DFT results

Calculations on W3MoSe6Te2 in Pmm2 (shear strain of +1.8% between the [010] and [001] directions) with PBE+D3(BJ) yield a computed direct gap E_g,dir of 0.938 eV.

Calculations on the scandium bismuth aluminum oxide ScBi2AlO6 in R3 with HSE06 hybrid DFT yield a computed direct gap E_g,dir of 4.190 eV.

Calculations on wurtzite indium phosphide with r2SCAN meta-GGA yield a computed direct gap E_g,dir of 1.090 eV. When InP (P63mc) is measured, the band gap is 1.42 eV (nanostructure, 300 K, photoluminescence).

Calculations on PbGe2SiO8 in Cmm2 (on the lattice of WGe2SiO8) with HSE03 yield a computed direct gap E_g,dir of 2.727 eV.

Calculations on ordered PbS0.5Se0.5 in P2/m with HSE06 hybrid DFT yield a computed direct gap E_g,dir of 0.712 eV. In experiments on PbS0.5Se0.5 (alloy, Fm-3m), the band gap is 0.33 eV (300 K).

Calculations on the indium gallium aluminum nitride In5GaAlN7 in R3m with HSE06+D3(BJ)-ATM yield a computed direct gap E_g,dir of 0.895 eV.

Calculations on ordered In0.5Al0.5N in P3m1 with PBE0 yield a computed direct gap E_g,dir of 2.549 eV. In experiments on In0.5Al0.5N (alloy, wurtzite, P63mc), the optical gap is 2.56 eV (film, sputtered on sapphire, degenerate n-type 10^20-10^21 cm-3, Burstein-Moss shifted).

With GGA-PBE, we obtain for Ba2OTe in P3m1 (at 4.5 gigapascals) a computed direct gap E_g,dir of 0.980 eV. Experimentally, Ba2OTe (P4/nmm) at ambient pressure has an optical gap of 3.0 eV (approximate value).

Calculations on the aluminum indium gallium arsenide AlIn2Ga3As6 in Cm (shear strain of +2.4% between the [001] and [010] directions) with HSE06@PBE yield a computed direct gap E_g,dir of 0.728 eV.

With PBE0@PBE, we obtain for PbCl2 (lead chloride) in P42/mnm a computed direct gap E_g,dir of 4.623 eV. As measured, PbCl2 (orthorhombic, Pnma) has a band gap of 4.88 eV (298 K).

With HSE06@PBE, we obtain for the lithium strontium gallium phosphide LiSrGaP2 in I-4m2 a computed direct gap E_g,dir of 1.554 eV.

With RPBE, we obtain for an ultrathin sheet of P (phosphorus) a computed direct gap E_g,dir of 1.055 eV.